Formula & Space group & System & expt. & Method & Remark & Result \\
\hline
AgYSi & Pnma & (100) slab, 14.1 Å film & - & HSEsol & - & calculated bandgap 0.00 eV \\
CaInB2O6 & R-3 & Zn substituting for In, 1 in 4 & - & r2SCAN & - & ΔE_sub 2.91 eV \\
CuIn5 & I4/mcm & - & - & HSE06 & - & density of electronic states g(E) within roughly 0.4 eV on either side of the Fermi level 0.318 states/eV per atom \\
Al3Zn3AsP2S3 & Cm & - & - & PBEsol & - & volume 20.2 Å^3/atom \\
NaCl-type InSe & - & substitutional vanadium on the In site, 25% V & - & PBEsol & - & density of electronic states g(E) within roughly 0.4 eV on either side of the Fermi level 0.540 states/eV per atom; spin polarization near EF 36.34 %; net spin magnetisation per cell 3.164 μ_B; max. atomic spin moment ms 2.879 μ_B \\
hexagonal GaTe & P6_3/mmc & - & - & rev-vdW-DF2 & - & density of electronic states g(E) within roughly 0.4 eV on either side of the Fermi level 0.040 states/eV per atom \\
SnAg8 & I4/mmm & (001) slab, 4.1 Å film & - & r2SCAN & doubtful & workfunction 4.21 eV \\
Mo2NbTiN4 & P-6m2 & - & - & r2SCAN & - & volume 10.1 Å^3/atom \\
MgCaGe & P4/nmm & P_Ge, 1 in 8 & - & r2SCAN & - & max. atomic spin moment ms 0.057 μ_B \\
Fe4Cs2SbP3 & Amm2 & - & - & r2SCAN & - & formation energy from the elements -0.23 eV/atom \\
BeLi2GeSe4 & I-4 & - & - & HSE06 & - & calculated bandgap 2.93 eV \\
IrRh2CoAl4 & R-3m & (10-10) surface, 4.8 Å film & - & PBEsol & doubtful: this method may have relaxed the cell to another structure than the given one & net magnetic moment μ 0.06 μB per atom \\
GaIn3Ti2Ca & Fmm2 & - & - & r2SCAN & - & formation energy from the elements -0.36 eV/atom \\
CaZn2Sn2 & I4/mmm & (100) surface, 9.0 Å film & - & r2SCAN & - & surface energy 0.53 J/m² \\
SnZr4Se5Te5 & P3m1 & neutral Vac_Se (site 2 of 5), 45-atom cell & - & r2SCAN+D3(BJ)-ATM & - & density of electronic states g(E) within roughly 0.4 eV on either side of the Fermi level 0.309 states/eV per atom \\
MgCdZn2Se2S2 & Cm & - & - & SOGGA & doubtful: it includes the strain energy of another functional's geometry & formation energy from the elements -0.76 eV/atom \\
AgAu3Sc2 & P4mm & (110) slab, 12.4 Å film & - & r2SCAN & - & density of electronic states g(E) within roughly 0.2 eV on either side of the Fermi level 0.535 states/eV per atom \\
Mn3CoAl4 & P4/mmm & Cd substituting for Al (12-fold site), 1 in 16 & - & PBEsol+DMFT & - & largest long-lived d-shell local moment in the paramagnetic state 2.794 μ_B; largest instantaneous d-shell magnetic moment 3.129 μ_B \\
Pt2Sn3 & P63/mmc & Ni substituting for Sn (10-fold site), 16.7% Ni & - & HSE12s & - & density of electronic states g(E) within roughly 0.4 eV on either side of the Fermi level 0.273 states/eV per atom; spin polarization near EF -0.60 %; net spin magnetisation per cell 1.048 μ_B; max. atomic spin moment ms 1.033 μ_B \\
ZrNi2Zn3 & P6/mmm & neutral Zr-on-Zn antisite, 36-atom cell, from the pure elements & - & HSE06 & doubtful: it includes the strain energy of another functional's geometry & formation energy -0.32 eV \\
NiWP & P31m & As_P (3-fold site), 1 in 9 & - & WC & - & density of electronic states g(E) within roughly 0.4 eV on either side of the Fermi level 0.596 states/eV per atom \\
Mo3TaSe7Te & P3m1 & Br_Te, 1 in 4 & - & MS0 & doubtful: it includes the strain energy of another functional's geometry & ΔE_sub 0.45 eV \\
Bi4Te4SO & P2/m & - & - & B3LYP & - & calculated bandgap 0.98 eV \\
AgGaS2 & P3m1 & - & AgGaS2 (I-42d): volume = 21.15 Å³/atom (diffraction) & TPSS & - & volume 19.1 Å^3/atom \\
Ga2AgRhLa & P4/nmm & - & - & PET-OMAD-S (machine-learned potential) & - & lowest Γ-point phonon frequency excluding acoustic modes (imaginary reported as negative) 36.14 cm^-1 \\
NiCo2Rh & P4mm & - & - & rMS-RPBEl & - & density of electronic states g(E) within roughly 0.2 eV on either side of the Fermi level 0.991 states/eV per atom; avg. Fermi velocity vF 3.476 10⁵ m/s; spin polarization near EF -52.49 %; max. atomic spin moment ms 1.911 μ_B \\
Sn2HfS4Se2 & C2/m & 2D sheet, 3 layers & - & r2SCAN+D3(BJ) & - & CBM depth below vacuum 5.54 eV \\
Ga2PtLa & - & (001) surface slab, about 9 Å thick (on the ordered crystal's own axes), with Al for the outermost Ga & - & HISS & - & density of electronic states g(E) within roughly 0.2 eV on either side of the Fermi level 0.718 states/eV per atom \\
VFr2OF5 & I4mm & (100) slab, 6.3 Å film & - & PET-MAD-S 1.6 (machine-learned potential) & - & surface energy 0.24 J/m² \\
hexagonal Gd2O3 & P-3m1 & Ce_Gd, 1 in 12 & - & PBEsol & - & cell parameter a 3.713 angstrom; unit-cell parameter c 5.846 angstrom; ⟨dNN⟩ (dopant site, 7-fold coordination) 2.420 angstrom; relative change in mean atomic volume 0.779 % \\
Au2Nb3 & I4/mmm & - & - & r2SCAN & - & formation energy from the elements -0.20 eV/atom \\
VZr3HfN5 & I4mm & - & - & PBEsol & not the ground state; without LO-TO splitting & top zone-centre optical mode 663 cm^-1 \\